Calculated properties

1. ordered GeTe0.5Se0.5 (No. 160): the study of doping limits (r2SCAN+rVV10, against HSE06's band edges) n-type doping limit below the conduction-band bottom 0.33 eV, p-type doping limit above the valence-band top -1.06 eV
2. AgAuSe (No. 12): DFT-r2SCAN density 9.63 g/cm³, energy above competing phases 8 meV/atom, cohesive energy 3.06 eV/atom
3. Nb4C3Bi2 (P-3m1): r2SCAN+rVV10 volume 16.3 Å³ per atom
4. Ti3MoN5 (No. 8): DFT-r2SCAN bulk modulus 252 GPa
5. Ca5Sb3(11-22) surface (No. 193): DFT-r2SCAN surface energy 0.64 J/m²
6. Th2PO2(01-11) surface (No. 164): DFT-r2SCAN surface energy 0.78 J/m²
7. TiSi2O6 (No. 12): DFT-r2SCAN magnetic moment 0.00 μB per atom
8. In18GeSb6S35 (Pm), (100) surface: DFT-r2SCAN (remark: perhaps lowered by a distortion) surface energy 0.25 J/m²
9. NaHg2AlTe4 (No. 121): r2SCAN+rVV10 volume 34.1 Å³ per atom
10. thallium(I) metavanadate (TlVO3) (No. 28): DFT-r2SCAN magnetic moment 0.00 μB per atom
11. Li6Bi7Te14 (No. 148): r2SCAN+rVV10 magnetic moment 0.00 μB per atom
12. LiCa2Mg12Ni4AlO20 (No. 2): r2SCAN+U+rVV10 density 4.20 g/cm³, energy above competing phases 57 meV/atom
13. Na2Li9CuV12O36 (C2): DFT-r2SCAN density 3.01 g/cm³, energy above competing phases 8 meV/atom, cohesive energy 5.43 eV/atom
14. OsSi4P4 (No. 1): DFT-r2SCAN bulk modulus 137 GPa
15. zinc-blende CdTe (F-43m): r2SCAN+rVV10 calculated least direct gap 1.18 eV; vs expt.: band gap 1.44 eV
16. TaW2MoTcO15 (No. 4): DFT-r2SCAN formation energy -2.18 eV per atom
17. Ti3Al2Si4 (No. 44): DFT-r2SCAN magnetic moment 0.00 μB per atom
18. Dy15AsO24 (P1): DFT-HSE06 (remark: 4f levels left out) calculated least direct gap 4.63 eV, calculated band gap with spin-orbit coupling 4.59 eV
19. CoNi4Sb4Te (No. 156): DFT-r2SCAN volume 17.8 Å³ per atom
20. BiFeO4 (No. 109): r2SCAN+U bulk modulus 169 GPa
21. stannic carbonate (Sn(CO3)2) (No. 14): DFT-r2SCAN energy above competing phases 33 meV/atom
22. Ba6Ca4V6O25 (P-3): DFT-r2SCAN magnetic moment 0.00 μB per atom
23. Ti3NbN4(010) surface (No. 65): DFT-r2SCAN surface energy 1.48 J/m²
24. Nb3WCrSiB2 (No. 42), pH: 1: a Pourbaix diagram (r2SCAN, with tabulated energies of ions and oxides) driving force to decompose in water at pH 1 and 0.3 V 3.43 eV per atom, share of its atoms other than O and H that dissolve or leave as gas at pH 1 and 0.3 V 50 %, volume of the solids with oxygen that it turns into at pH 1 and 0.3 V, over its own 1.9
25. Zr3As (Cmcm), (112) surface: DFT-r2SCAN surface energy 1.76 J/m²
26. CsKHf4Sb4ON (No. 123): DFT-r2SCAN magnetic moment 0.00 μB per atom
27. K2LaSb3O10 (No. 34): DFT-r2SCAN bulk modulus 107 GPa
28. TiV2MoO10 (P4): r2SCAN+U shear modulus 40 GPa, Young's modulus 88 GPa
29. CuO2 (Pnnm), (010) surface: r2SCAN+U+rVV10 ionization energy 5.91 eV
30. 2H β-gallium monoselenide: r2SCAN+rVV10 volume 24.5 Å³ per atom; vs expt.: volume 24.13 Å³/atom (diffraction)
31. Mg2Ga2Se5 (P-3m1): r2SCAN+rVV10 shear modulus 23 GPa, Young's modulus 57 GPa
32. NaSiBO4 (No. 9), element: Na: DFT-r2SCAN binding energy of the loosest Na atom 5.27 eV, voltage for the loosest Na atom 5.27 V, volume that the loosest Na atom takes up -0.8 Å³, change of the cell's net moment with one Na atom removed 1 μB, voltage at which the first Na leaves 5.27 V